{"formula": "Au2CdSnTe4", "sg": "I-42m, no. 121", "case": "at 1 GPa", "xc": "GGA-PBEsol", "volume [Å³ per atom]": 31.9}
{"formula": "CuTlSe2", "sg": "I-42d, no. 122", "xc": "WC", "volume [Å³ per atom]": 26.0, "measured": "volume 24.81 Å³/atom (diffraction)"}